Calculated properties

We ran DFT-PBEsol on rhombohedral Ag3CoSr4 (space group R-3m, #166) (remark: not the ground state) and found that its density of states within about 0.2 eV of the Fermi energy is 1.034 states/eV per atom, its spin polarization near the Fermi level is -41.32 %, its VRH shear modulus G is 16.76 GPa, its Hill-averaged Young's modulus is 42.90 GPa, its elastic tensor component C11 is 55.04 GPa and its elastic tensor component C12 is 22.54 GPa.

We ran GFN1-xTB (tight binding) on WSi4C5 (space group R3m) and found that its density of states within about 0.2 eV of the Fermi energy is 0.116 states/eV per atom.

We ran DFT-HSE06 on Na5BiO5 (space group C2/m) and found that its calculated Eg^dir is 2.614 eV.

When orthorhombic P4N6O (space group Pnnm, #58) is calculated with r2SCAN+D4, the formation enthalpy is -0.7 eV per atom.

We ran DFT (LDA) on thortveitite-type Sc2Ge2O7 (space group C2/m) and found that its mean atomic volume is 12 Å³ per atom.

When monoclinic ordered Cs0.5Rb0.5NaCdO2 (space group C2, #5) (-1.2% (001) biaxial strain) is calculated with DFT-HSE06, the calculated band gap is 2.7 eV.

When trigonal Sn3TaSSe7 (space group P3m1, #156) (ε_biax = +1% in the (0001) plane, all other strains zero) is calculated with BEEF-vdW, the density of states within about 0.4 eV of the Fermi energy is 0.257 states/eV per atom, the strain energy Es is 1.958 meV atom⁻¹ and the average of the two in-plane principal stresses (tension taken as positive) is 1.107 GPa.

When cubic IrSi2 (space group Fm-3m, #225) is calculated with LAK, the mean atomic volume is 15 Å³ per atom.

We ran DFT (LDA) on tetragonal ordered PbS0.25Se0.25Te0.5 (space group P4mm, #99) and found that its calculated band gap is 0.4 eV.

When triclinic C6H6In2F2O4 (space group P-1, #2) (pressurized to 1 GPa) is calculated with r2SCAN+D3(BJ)-ATM+SOC (remark: doubtful), the directionally averaged hole effective mass (harmonic mean) is 3.166 m_0.

We ran WC on YCoIn5 (space group P4/mmm) and found that its density of states within about 0.2 eV of the Fermi energy is 0.363 states/eV per atom.

When cubic Rh2CrS4 (space group Fd-3m, #227) is calculated with PET-OMat-S (machine-learned potential), the formation enthalpy is -0.5 eV per atom.

When orthorhombic ZnBeSeTe (space group Pmm2, #25) (-2% (010) biaxial strain) is calculated with GW (G0W0@HSE06), the calculated Eg^dir is 2.526 eV.

We ran DFT-r2SCAN on monoclinic ordered Mo0.5W2.5Ta (space group Pm, #6) and found that its average distance from the Mo site to its 8 nearest neighbors is 2.765 angstrom.

We ran rSCAN on rhombohedral ordered TlO3Br0.5Cl0.5 (space group R3m, #160) (remark: doubtful: it includes the strain energy of another functional's geometry) and found that its formation enthalpy is -0.3 eV per atom.

When LaYMnRh2 (space group Imm2) is calculated with DFT-r2SCAN, the theoretical density is 7.601 g/cm³ and the mean NN distance is 2.756 angstrom.

When HfCoNiSi3 (space group R3m) is calculated with vdW-DF (remark: doubtful: it includes the strain energy of another functional's geometry), the formation enthalpy is -0.3 eV per atom.

We ran rev-vdW-DF2 on Ga4SeS3 (space group Pm) and found that its mean atomic volume is 23 Å³ per atom.

When Heusler AlCu2Ti (at the lattice parameters of TiIr2Al) is calculated with DFT-PBEsol, the mean NN distance is 2.636 angstrom and the average distance from the Cu site to its 8 nearest neighbors is 2.636 angstrom.

We ran TM on Ba2CoPtN (space group P4/mmm) (remark: not the ground state; doubtful) and found that its mean atomic volume is 22 Å³ per atom.

When tetragonal CuSr2SeO6 (space group I4/m, #87) is calculated with DFT-r2SCAN, the mean atomic volume is 12 Å³ per atom.

When rhombohedral CrKSe2 (space group R-3m, #166) is calculated with PBEsol+SOC, the magnetization M is 0.8 μ_B/atom. When CrKSe2 (R-3m) is measured, the saturation moment per atom is 0.6825 μB (in a saturating field, 2 K, vibrating-sample magnetometry).

When MnB (space group Cmcm) (+1.6% biaxial strain in the (010) plane) is calculated with DFT-HSE06, the density of states within about 0.2 eV of the Fermi energy is 0.259 states/eV per atom, the spin polarization near the Fermi level is -2.43 % and the maximum local spin moment is 2.691 Bohr magnetons.

We ran r2SCAN+rVV10 on C6H18Br2N2Pd (space group C2/m) and found that its formation enthalpy is -0.3 eV per atom.